First-principles data

[r2SCAN] AlCu₃GeS₅ (P1): theoretical energy band gap = 0.85 eV
[HSE06] magnesium thioaluminate (I4̄): theoretical energy band gap = 4.44 eV; vs expt.: MgAl2S4 (Pnma): band gap 4.14 eV (single crystal, 300 K, optical energy gap)
[HSE06] Mo₂NbKSi₆N₁₂ (R32): theoretical energy band gap = 2.32 eV
[HSE06] Y3Zr9Pt9Au3Sb16 (P1): theoretical energy band gap = 0.91 eV
[HSE06] AlCdMgBiTe₂ (P3m1): theoretical energy band gap = 1.02 eV
[HSE06] boron monophosphide (R3m): theoretical energy band gap = 1.98 eV; vs expt.: BP (zinc blende, F-43m): band gap 2.0 eV
[HSE06] diboron trioxide (Pbcn): theoretical energy band gap = 10.59 eV; vs expt.: B2O3 (amorphous): optical gap 7.2 eV (UV absorption edge)
[DD-r2SCANH with spin-orbit coupling] ThCuKS₃ (Cmcm): theoretical energy band gap = 3.48 eV; vs expt.: band gap 2.95 eV (optical measurement)